Calculated properties

CdGeSb2Br4 (P3m1); r²SCAN; average electron effective mass 0.34 m₀
molybdenum(IV) selenide (Pnnm, No. 58); r2SCAN+rVV10; ΔH_f -0.44 eV per atom; vs experiment: MoSe2 (P63/mmc): formation enthalpy = -234.2 kJ/mol (powder, 298.15 K, fluorine-combustion calorimetry)